In1 S4 Sc2 (C2/m, No. 12), (100) facet by r2SCAN -> surface energy σ 0.46 J/m^2
CsCdBr3 (P63/mmc), start: r²SCAN by G0W0 from r2SCAN -> minimum direct G0W0 band gap (r2SCAN starting point) 5.19 eV, E$_g$,dir − E$_g$ (G0W0 on r2SCAN) 0.00 eV; vs measured: optical gap = 4.1 eV (experimental value quoted from earlier work)
Eu3 O5 Ti2 (Immm, No. 71), (001) facet by RPBE -> CO adsorption energy (RPBE) -0.51 eV
Ba3TiIrO7 (Cmcm) by r2SCAN -> ρ 7.39 g/cm^3, ΔE vs. competing phases 12 meV/atom, E$_{coh}$ 5.84 eV per atom, density of states at the Fermi energy 0.25 per eV per atom
epsilon-Bi$_2$O$_3$, magnesium interstitial defect by r2SCAN, against HSE06's band edges -> donor transition level below the conduction band minimum 0.67 eV, depth of the defect's deepest level from the nearer band edge 0.67 eV
C1 Tl1 Zr3 (Pm$\bar{3}$m, No. 221) by r2SCAN -> ρ 8.52 g/cm^3, ΔE vs. competing phases 71 meV/atom, E$_{coh}$ 5.89 eV per atom, density of states at the Fermi energy 0.52 per eV per atom
AlAsO4 (P3121) by a search for surface states (r2SCAN) -> calculated extension of empty surface states into the gap from the conduction band edge 0.21 eV, calculated energy by which filled surface states extend into the bandgap 0.20 eV, calculated total extent of surface states into the band gap 0.41 eV
Mo2AlC MAX phase (P63/mmc), interstitial O by r2SCAN -> single-atom oxygen binding energy in the host 3.33 eV, effective volume of one added oxygen atom 4.9 Å^3, Δμ$_{tot}$ of the cell upon incorporation of a single O atom 0.00 μ_B
La24 Mn1 O48 Ti7 (Cm, No. 8) by HSE06 -> ρ 5.82 g/cm^3, ΔE vs. competing phases 66 meV/atom
As1 Ce1 Cu1 N1 (P4/nmm, No. 129) by r2SCAN -> magnetic moment 0.00 μB per atom
Hf1 Te3 (P2$_1$/m, No. 11) by r2SCAN+D4 -> shear modulus of elasticity 17 GPa, Young's modulus 43 GPa
Pd2 Sr1 Y1 (P4/mmm, No. 123), (001) facet by RPA, on RPBE's structures -> hydrogen adsorption energy in the random phase approximation -0.24 eV, RPA adsorption energy of CO -0.48 eV, E$_{ads}$(H) − E$_{ads}$(CO) (RPA) 0.24 eV
Ca2 H1 Sb1 (P4/nmm, No. 129) by G0W0 from r2SCAN -> calculated E$_g$^QP (G₀W₀) 1.52 eV
epsilon-Co$_3$N by r2SCAN -> ρ 8.19 g/cm^3, ΔE vs. competing phases 174 meV/atom, E$_{coh}$ 4.57 eV per atom, density of states at the Fermi energy 0.43 per eV per atom; vs measured: Co3N (hexagonal close-packed): density = 7.92 g/cm³
Fe1 Ni1 P1 (P$\bar{6}$2m, No. 189) by r2SCAN -> shear modulus of elasticity 78 GPa, Young's modulus 202 GPa
pyrophanite (MnTiO$_3$) (R$\bar{3}$, No. 148) by r2SCAN+U -> formation energy -2.84 eV per atom; vs measured: formation enthalpy = -1355.6 kJ/mol (298 K)
Ca3 Se4 Sn1 (P4/mmm, No. 123) by HSE06 with spin-orbit coupling where it matters, averaged at 300 K, over all directions -> direction-averaged hole mass from HSE06 0.10 m0
Nb2 Tc1 Zr1 (Immm, No. 71), (101) facet by r2SCAN -> surface energy σ 2.52 J/m^2
C7 Ru1 Si4 V20 (Cmm2, No. 35) by r2SCAN -> ρ 6.16 g/cm^3, ΔE vs. competing phases 148 meV/atom, E$_{coh}$ 5.84 eV per atom, density of states at the Fermi energy 0.50 per eV per atom
Be2 Te3 Zn1 (Imm2, No. 44) by HSE06 with spin-orbit coupling where it matters, averaged at 300 K, over all directions -> direction-averaged hole mass from HSE06 0.41 m0
1T-TiS$_2$ by r2SCAN+D4 -> layer exfoliation energy 17.5 meV Å⁻², exfoliation energy without dispersion correction 5.34 meV Å⁻²
Al8 Gd1 Sr3 (R3m, No. 160) by r2SCAN+rVV10 -> ρ 3.93 g/cm^3, ΔE vs. competing phases 31 meV/atom, E$_{coh}$ 3.68 eV per atom, density of states at the Fermi energy 0.42 per eV per atom
Ni2As (Cmc21) by r2SCAN -> ρ 8.72 g/cm^3, ΔE vs. competing phases 10 meV/atom, E$_{coh}$ 4.30 eV per atom, density of states at the Fermi energy 0.34 per eV per atom
FeCo4Ni4 (I4/mmm), (100) surface by r2SCAN -> surface energy σ 2.54 J/m^2
D019 ZrNi$_3$ (P6$_3$/mmc, No. 194) by PBEsol -> formation energy -0.49 eV per atom
Ca1 S4 Y2 (Pnma, No. 62) by r2SCAN -> ρ 3.46 g/cm^3, ΔE vs. competing phases -1 meV/atom, E$_{coh}$ 5.58 eV per atom; vs measured: density = 3.48 g/cm³ (Yb3S4 type, low-temperature modification, X-ray)
Ba1 La5 Se8 (I$\bar{4}$, No. 82) by r2SCAN+rVV10 -> ρ 6.34 g/cm^3, ΔE vs. competing phases 7 meV/atom, E$_{coh}$ 5.56 eV per atom, density of states at the Fermi energy 0.65 per eV per atom
Al1 Ni3 Sc3 (Cmcm, No. 63) by r2SCAN -> shear modulus of elasticity 40 GPa, Young's modulus 107 GPa
Rh1 Si2 Y2 (C2/m, No. 12), (20$\bar{1}$) facet by r2SCAN+rVV10 -> surface energy σ 1.28 J/m^2
Ag1 Cd1 Ga1 Te3 (Cm, No. 8) by r2SCANh -> calculated smallest valence-to-conduction band separation at the same k-point 0.79 eV, calculated energy gap including spin-orbit interaction 0.66 eV, ρ 5.80 g/cm^3, ΔE vs. competing phases 23 meV/atom
Na2 O3 S1 (P$\bar{3}$, No. 147), spin-paired calculation by r2SCAN -> cell volume per atom 13.0 A^3/atom; vs measured: Na2 O3 S1 (P-3): volume = 13.10 Å³/atom (diffraction)
Co1 Hg8 Te12 Zn3 (P1, No. 1) by r2SCAN+rVV10 -> cell volume per atom 32.1 A^3/atom